formula	space group	system	functional	remark	vacuum work function [eV]	experiment
MnSnGe(100) surface	P4/nmm	10.8 Å film	WC	not the ground state	4.3	-
Ga$_{3}$As$_{2}$Sb(010) surface	Imm2	6.2 Å film	PBEsol+D3(BJ)	-	4.6	-
TiTaSi2	R-3m	(11-20) surface, 5.4 Å film	r²SCAN	-	4.5	-
Pd$_{4}$Se(001) surface	P$\bar{4}$2$_{1}$c	8.5 Å film	GGA-PBE	-	4.7	-
ordered Ta$_{0.25}$Nb$_{0.75}$N(100) surface	Imm2	4.4 Å film	GGA-PBEsol	-	4.0	-
ZrC	-	(001)-cut slab, about 9 Å thick, with Ti for the outermost Zr	GGA-PBEsol	-	4.8	-
Sr	-	(10$\bar{1}$0)-cut slab, about 11 Å thick, with Mg for the outermost Sr	HSE	doubtful: this k-mesh is coarse for a metal	2.8	-
TiSi	-	(010)-cut slab, about 13 Å thick, with Zr for the outermost Ti	GGA-PBE	-	3.2	-
LaScTe(100) surface	P4/nmm	4.4 Å film	r²SCAN	-	3.2	-
L12 TiZn$_{3}$(111) surface	-	17.8 Å film	optB86b-vdW	-	4.1	-
LaAl$_{4}$(100) surface	I4/mmm	4.3 Å film	GGA-PBE	-	4.1	-
WNbTe3S	-	isolated sheet	DFT-LDA	-	5.3	-
BiRuO$_{3}$(11$\bar{2}$0) surface	R3c	11.6 Å film	RPBE	-	4.6	-
Ta2O5	-	(010) film, about 13 Å thick, with S for the outermost O	WC	-	4.3	-
NbSeTe	P$\bar{3}$m1	2D form, 1 layer	r²SCAN	doubtful	5.4	-
WTe$_{2}$	Pmn2$_{1}$	2D form, 2 layers	DFT-LDA	doubtful: the result may have an error that comes from the set-up or the analysis	3.9	WTe2 (Pmn21): work function = 4.9 eV ((001) face, laser ARPES)
RuCoAl$_{2}$(110) surface	P4/mmm	6.2 Å film	DFT-LDA	-	5.1	-
CeNi$_{2}$B$_{2}$C(100) surface	I4/mmm	5.4 Å film	GGA-PBEsol	-	3.9	-
monoclinic Cu$_{2}$SnS$_{3}$(010) surface	-	5.6 Å film	r²SCAN	-	5.0	-
TiSi$_{2}$	-	(001)-cut slab, about 7 Å thick, with Al for the outermost Si	GGA-PBEsol	-	4.5	-
ordered Sc$_{0.5}$In$_{0.5}$N(010) surface	C2/m	4.8 Å film	WC	-	3.9	-
MoGeSi(110) surface	I4mm	6.9 Å film	vdW-DF-C09	-	4.2	-
ordered Hf$_{0.5}$Ti$_{0.5}$Si(010) surface	P2$_{1}$/m	5.6 Å film	GGA-PBEsol	-	4.0	-
CoNiSi2	Pmm2	(110) surface, 4.4 Å film	GGA-PBE	-	4.9	-
TaMo$_{3}$N$_{4}$(10$\bar{1}$0) surface	P$\bar{3}$m1	7.4 Å film	WC	-	4.4	-
rock-salt ScN(001) surface	Fm$\bar{3}$m	13.5 Å film	GGA-PBE	-	3.6	-
L12 Pd3Sn	Pm-3m	(111) surface, 11.5 Å film	GGA-PBEsol	-	4.8	-
Ir2P	Fm-3m	(111) surface, 6.5 Å film	GGA-PBE	-	4.9	-
CaBGeP	-	(100)-cut slab, about 8 Å thick (on the ordered crystal's own axes)	GGA-PBE	-	3.7	-
W$_{3}$NbSe$_{2}$Te$_{6}$	Pm	2D form, 2 layers	PBE+D3(BJ)	doubtful	4.4	-
1T-TiSe2	P-3m1	sheet, 5 layers	DFT-LDA	-	5.5	-
NbWS$_{4}$	Pm	2D form, 2 layers	DFT-LDA	-	6.2	-